First-principles data

With DFT-PBEsol, we obtain for B2 AlNi (space group Pm-3m, no. 221) (on the lattice of AlCu) a density of states within about 0.2 eV of the Fermi level of 0.452 states/eV per atom, a mean Fermi velocity of 6.998 10⁵ m/s and a largest spin moment on one atom of 0.000 μB.
With SevenNet-l3i5 (machine-learned potential), we obtain for GaIn2AlO6 (space group R3) (remark: without LO-TO splitting) a top optical phonon of 638 cm-1.
Calculations on monoclinic YLuSi2O7 (space group C2, no. 5) (at 3 GPa) with PET-OMat-S (machine-learned potential) yield a volume of 12.7 Å³/atom.
With DFT-PBEsol, we obtain for tetragonal Ga4AlAs5 (space group I-4, no. 82) a hole mass (harmonic mean over directions) of 0.086 m_e.
With DFT-PBEsol, we obtain for CoIrPAs (space group Pmm2) a density of states within about 0.2 eV of the Fermi level of 0.593 states/eV per atom.
With PET-MAD-S 1.6 (machine-learned potential), we obtain for Hf3NbTi2C6 (space group C2/m) an energy of formation of -1.03 eV/atom.
With DFT-PBEsol, we obtain for CaCu5-type LaCo5 (+2% biaxial strain in the (0001) plane) a volume of 14.1 Å³/atom. Experimentally, unstrained LaCo5 (P6/mmm) has a volume of 14.96 Å³/atom (diffraction).
Calculations on tetragonal BAl3As4 (space group P-4m2, no. 115) with DFT-PBE yield a density of 3.864 g/cm³, a mean distance to the nearest neighbour of 2.366 Å, a lattice constant a of 3.867 Å, a lattice constant c of 11.25 Å and a mean distance from the B site to its 4 nearest neighbours of 2.241 Å.